Simulation summary

[PBEsol] SrCaZrPbO6 [R3] (remark: without LO-TO splitting): highest Γ-point phonon frequency = 692 cm-1
[r2SCAN] tetragonal Pb3W2N6 [I4/mmm, tetragonal]: softest optical mode frequency at q = 0 (negative if unstable) = -92.10 cm-1
[r2SCAN] CdHgC4N4SeS3 [P1] (remark: doubtful: two programs disagree under PBEsol): lattice parameter along the a axis = 4.345 Å
[rSCAN] tetragonal LaZn2Al2 [P4/mmm, tetragonal], with the lattice vectors of SrZn2Al2: DOS near EF (about ±0.2 eV) = 0.252 states/eV per atom
[r2SCAN] orthorhombic Zn5S3SeTe [Imm2, orthorhombic]: lattice parameter along the a axis = 3.966 Å, cell length b = 3.966 Å, unit cell dimension c = 27.78 Å, ρ = 4.786 g cm⁻³, mean NN distance = 2.393 Å
[TPSSh] cubic Cu6AsN [Fm-3m, cubic]: calculated bandgap = 1.37 eV
[r²SCAN-L] RbCdCl3 [P63/mmc]: atomic volume = 28.4 Å³/atom; vs lab value: RbCdCl3 (Pnma): volume = 26.90 Å³/atom (diffraction)
[r2SCAN] orthorhombic FeSbAs [Pmn2_1, orthorhombic]: softest optical mode frequency at q = 0 (negative if unstable) = 98.01 cm-1
[LAK] trigonal Pb3Sn3S4Se2 [P3m1, trigonal], ε = +2% along [0001], all other strain components zero (remark: doubtful: it relaxed to a cell whose proportions differ from the given one's by over 8%): energy relative to the unstrained structure = 0.806 meV/atom, uniaxial stress (tension positive) = 0.460 GPa
[r²SCAN+D4] Fr2AgBiBr2Cl4 [I4/mmm]: formation energy per atom = -1.56 eV per atom
[r²SCAN+SOC] monoclinic ZnCuIr4Sn4 [C2/m, monoclinic] (remark: doubtful: it includes the strain energy of another functional's geometry): formation energy per atom = -0.14 eV per atom
[SCAN+rVV10] Tl2MnCl5Br [I4mm], on the lattice of Cs2MnCl5Br: highest spin moment of any atom = 2.971 Bohr magnetons